DFT results

DFT-r2SCAN run on LaCoPtSi2 (space group No. 129) finished: N(E) within ~0.2 eV of EF = 0.499 states/eV per atom, electron spin polarization in an energy window around EF = 0.27 %, shear modulus (VRH average) = 63.07 GPa, Hill-averaged Young's modulus = 164.2 GPa, elastic stiffness constant C11 = 236.7 GPa, elastic stiffness constant C12 = 72.98 GPa
PBEsol+SOC run on L21 NbCo2Al finished: N(E) within ~0.2 eV of EF = 0.384 states/eV per atom, highest spin magnetic moment among all atomic sites = 0.990 Bohr magnetons, largest orbital moment magnitude on any atom = 0.034 Bohr magnetons; vs measured: ordered moment = 0.67 μB (for Co)
DFT-PBEsol run on Ti5Cd2 (space group No. 12) finished: N(E) within ~0.2 eV of EF = 1.336 states/eV per atom
DFT-PBEsol run on Co2Cu5 (space group R-3m) finished: N(E) within ~0.2 eV of EF = 0.482 states/eV per atom, electron spin polarization in an energy window around EF = -34.99 %, highest spin magnetic moment among all atomic sites = 1.583 Bohr magnetons
SOGGA11 run on WNi7 (space group P-6m2), -1.5% uniaxial strain along [1-100] finished: N(E) within ~0.2 eV of EF = 1.242 states/eV per atom, strain energy = 1.828 meV/atom, longitudinal stress in uniaxial tension (+) or compression (−) = -3.263 GPa
PBEsol+D3(BJ) run on CuSi (space group No. 194) (remark: doubtful) finished: N(E) within ~0.2 eV of EF = 0.371 states/eV per atom
optB86b-vdW run on Ca2Au2Ga3Al (space group Cm), at 2 GPa finished: N(E) within ~0.2 eV of EF = 0.304 states/eV per atom
DFT-PBEsol run on RhSn2 (space group No. 140), +2% biaxial strain in (001), no Poisson relaxation finished: N(E) within ~0.2 eV of EF = 0.397 states/eV per atom, average in-plane normal stress (+ tensile, − compressive) = 5.312 GPa
optB88-vdW run on HfZrVSe6 (space group No. 146), in the HfZrVS6 lattice finished: N(E) within ~0.2 eV of EF = 0.482 states/eV per atom, electron spin polarization in an energy window around EF = 76.35 %, highest spin magnetic moment among all atomic sites = 1.208 Bohr magnetons
DFT-PBEsol run on Nb2Ni3Si4 (space group No. 164) finished: N(E) within ~0.2 eV of EF = 0.383 states/eV per atom
HSE06+D3(BJ) run on Hf3SSeTe4 (space group No. 156), P = 2 GPa finished: N(E) within ~0.2 eV of EF = 0.113 states/eV per atom
PBEsol+SOC run on C15 ScAl2 (space group Fd-3m) finished: N(E) within ~0.2 eV of EF = 0.632 states/eV per atom
DFT-PBEsol run on La2Ni4ZnTl3 (space group No. 115) finished: N(E) within ~0.2 eV of EF = 0.806 states/eV per atom
DFT-PBEsol run on CsTaF3 (space group No. 194) (remark: doubtful: differences from other cells or methods may come from unequal k-meshes, smearings or other settings) finished: N(E) within ~0.2 eV of EF = 0.164 states/eV per atom
AM05 run on Ba3Mg3In2Ga (space group No. 189) finished: N(E) within ~0.2 eV of EF = 0.930 states/eV per atom
SOGGA run on LaNiAl (space group No. 12) finished: N(E) within ~0.2 eV of EF = 0.519 states/eV per atom